First-principles data

compound	space group	case	theory	result	measured
tetragonal Hf2MgCaP4	P4/mmm, No. 123	-	GGA-PBE	cell length a 5.386 angstrom; length of lattice vector c 5.348 angstrom	-
θ-Al2O3	-	oxygen-site nitrogen (site 2 of 3), substitution level 1/18	GGA-PBEsol	cell length a 11.92 angstrom; unit cell dimension b 2.933 angstrom; length of lattice vector c 5.609 angstrom; ⟨dNN⟩ (dopant site, 3-fold coordination) 1.850 angstrom; change in cell volume per atom 0.911 %	-
rhombohedral Al4C3	-	(0001) biaxial strain, ε∥ = +1.5%	GGA-PBEsol	cell length a 3.389 angstrom; length of lattice vector c 24.89 angstrom	unstrained Al4C3 (D71, R-3m): a = 3.33, c = 24.94 Å
TaNb3N4	Cm	-	r²SCAN	cell length a 7.699 angstrom; unit cell dimension b 2.949 angstrom; length of lattice vector c 7.699 angstrom	-
La2Sb	I4/mmm	-	GGA-PBE	cell length a 4.665 angstrom; length of lattice vector c 18.22 angstrom; calculated density 6.691 g/cc; average distance from each atom to its closest neighbor 3.326 angstrom; shortest interatomic distance 3.299 angstrom	a = 4.626, c = 18.06 Å (powder, 298 K, X-ray diffraction), density 6.87 g/cm³ (298 K, X-ray density)
hexagonal PtSrAs	P63/mmc, No. 194	strontium-site calcium, with 25% calcium	r²SCAN	cell length a 4.251 angstrom; length of lattice vector c 8.872 angstrom; ⟨dNN⟩ (dopant site, 12-fold coordination) 3.216 angstrom; change in cell volume per atom -2.407 %	-
tetragonal SnGa	I-4m2, No. 119	tin-site bismuth, substitution level 1/16	GGA-PBE	cell length a 5.551 angstrom; length of lattice vector c 3.134 angstrom; ⟨dNN⟩ (dopant site, 6-fold coordination) 3.048 angstrom; change in cell volume per atom 0.663 %	-
phenacite-type Ge3N4	-	germanium-site aluminum, substitution level 1/12	GGA-PBE	cell length a 8.139 angstrom; length of lattice vector c 3.102 angstrom; ⟨dNN⟩ (dopant site, 4-fold coordination) 1.862 angstrom; change in cell volume per atom 0.319 %	-
3R-CaSi2	R-3m	Ga substituting for Si, 1 in 32	r²SCAN	cell length a 3.849 angstrom; length of lattice vector c 15.82 angstrom; ⟨dNN⟩ (dopant site, 3-fold coordination) 2.483 angstrom; change in cell volume per atom 0.564 %	-
TaSiC2	P3m1	P substituting for C (next to 3 Si and 1 Ta), 25% P	GGA-PBEsol	cell length a 3.275 angstrom; length of lattice vector c 5.884 angstrom; ⟨dNN⟩ (dopant site, 4-fold coordination) 2.276 angstrom; change in cell volume per atom 12.06 %	-
Ga3Al2P4As	Imm2	-	GGA-PBE	cell length a 3.929 angstrom; unit cell dimension b 19.62 angstrom; length of lattice vector c 5.549 angstrom; calculated density 3.587 g/cc; average distance from each atom to its closest neighbor 2.393 angstrom; shortest interatomic distance 2.385 angstrom	-
tetragonal Sn2PbZn3As6	P-4m2, No. 115	-	GGA-PBE	cell length a 4.251 angstrom; length of lattice vector c 17.78 angstrom; calculated density 5.635 g/cc; average distance from each atom to its closest neighbor 2.544 angstrom; mean nearest-neighbour (NN) distance of arsenic for a coordination number of 4 2.595 angstrom	-
orthorhombic Ag3Sb	Pmm2, No. 25	(001) biaxial strain, ε∥ = -0.5%	GGA-PBEsol	cell length a 3.137 angstrom; unit cell dimension b 4.660 angstrom; length of lattice vector c 5.136 angstrom	Ag3Sb (Pmm2): a = 2.979, b = 4.813, c = 5.215 Å (diffraction, on the paper's own axes)
trigonal Zn3MgO4	P3m1, No. 156	-	GGA-PBE	cell length a 3.293 angstrom; length of lattice vector c 21.04 angstrom	-
tetragonal AlCeSi	I41md, No. 109	-	GGA-PBEsol	cell length a 4.147 angstrom; length of lattice vector c 14.53 angstrom; calculated density 5.188 g/cc; average distance from each atom to its closest neighbor 2.661 angstrom; shortest interatomic distance 2.407 angstrom	a = 4.251, c = 14.571 Å (powder X-ray diffraction)
orthorhombic Zr2PbBaO6	Pmm2, No. 25	lead-site aluminum, substitution level 1/4	GGA-PBEsol	cell length a 4.211 angstrom; unit cell dimension b 8.307 angstrom; length of lattice vector c 4.200 angstrom; ⟨dNN⟩ (dopant site, 4-fold coordination) 1.824 angstrom; change in cell volume per atom 0.575 %	-